Computed values

K2PdBr4 (P4/mmm) was studied in SevenNet-l3i5 (machine-learned potential), where its average volume per atom equals 36.2 Å^3/atom. In the lab, it shows a volume of 33.79 Å³/atom (diffraction).

AlH3 (R-3c) was studied in DFT (PBE), where its average volume per atom equals 8.6 Å^3/atom. In the lab, AlH3 (Pnnm) shows a volume of 9.52 Å³/atom (293 K, diffraction).

Within PBE+D3(BJ), In2AlP3 (I-4m2) is found to have an average volume per atom of 23.8 Å^3/atom.

Within vdW-DF, NiCoSi2 (P4/mmm) is found to have an average volume per atom of 11.7 Å^3/atom.

Within GFN1-xTB (tight binding), GaInN2 (P3m1) is found to have an average volume per atom of 15.0 Å^3/atom.

Within MACE-MPA-0 (machine-learned potential), kotulskite (palladium monotelluride) (P6_3/mmc) is found to have an average volume per atom of 22.4 Å^3/atom. In the lab, it shows a volume of 21.17 Å³/atom (diffraction).

Within DFT-LDA, zinc blende aluminum phosphide (under an applied pressure of 1.5 GPa) is found to have an average volume per atom of 19.7 Å^3/atom.

ZnMg3O4 (I4/mmm) ((001)-plane biaxial strain: +3.6%) was studied in PET-OMAD-S+D3(BJ) (machine-learned potential), where its average volume per atom equals 9.7 Å^3/atom.

Within optB88-vdW, RuTi (R-3m) is found to have an average volume per atom of 14.6 Å^3/atom. Measurements on RuTi (Pm-3m) find a volume of 14.47 Å³/atom (diffraction).

PbPd2Li (Fm-3m) was studied in DFT (PBEsol), where its average volume per atom equals 16.2 Å^3/atom. In experiments on it, the volume is 16.26 Å³/atom (diffraction).

Within DFT (PBE), nantokite (copper(I) chloride) is found to have an average volume per atom of 20.1 Å^3/atom. Measurements on CuCl (F-43m) find a volume of 19.90 Å³/atom (diffraction).

Within revPBE, NiCuAl2 (P4/mmm) is found to have an average volume per atom of 12.8 Å^3/atom.

Within DFT (PBEsol), ε-Ti2N (P42/mnm) (+0.8% uniaxial strain along [110]) is found to have an average volume per atom of 12.1 Å^3/atom. In experiments on unstrained Ti2N (P42/mnm), the volume is 12.37 Å³/atom (diffraction).

zinc-blende GaSb (F-43m) (+2% biaxial strain in the (001) plane) was studied in PBE+SOC, where its average volume per atom equals 30.7 Å^3/atom.

sodium titanium disulfide (R-3m) was studied in DFT (PBEsol), where its average volume per atom equals 17.5 Å^3/atom. In the lab, it shows a volume of 17.87 Å³/atom (diffraction).

Within DFT-LDA, osbornite (titanium nitride) is found to have an average volume per atom of 9.1 Å^3/atom. Experiment gives it a volume of 9.51 Å³/atom (diffraction).

Within DFT (PBEsol), α-gallium nitride is found to have an average volume per atom of 11.4 Å^3/atom. When it is measured, the volume is 11.52 Å³/atom (diffraction).

Within DFT (PBEsol), CaAl2Si2-type Mg2BaAs2 is found to have an average volume per atom of 26.4 Å^3/atom.

Within LAK, zinc blende aluminum arsenide (+3% axial strain in the [001] direction) is found to have an average volume per atom of 23.8 Å^3/atom. Measurements on unstrained AlAs (F-43m) find a volume of 22.67 Å³/atom (diffraction).

NaCl-type cesium bromide was studied in DFT (PBEsol), where its average volume per atom equals 46.7 Å^3/atom.

Within DFT (PBEsol), AlBN2 (R3m) is found to have an average volume per atom of 8.2 Å^3/atom.

Mo2NbTa (P2/m) was studied in MACE-MPA-0 (machine-learned potential), where its average volume per atom equals 16.8 Å^3/atom.

Within DFT (PBE), cubic BAs (F-43m) (at 8 GPa) is found to have an average volume per atom of 13.2 Å^3/atom. As measured, BAs (F-43m) at ambient pressure has a volume of 13.63 Å³/atom (diffraction).

NiZr2 (I4/mcm) was studied in MACE-MPA-0 (machine-learned potential), where its average volume per atom equals 18.7 Å^3/atom. When NiZr2 (I4/mcm) is measured, the volume is 18.47 Å³/atom (diffraction).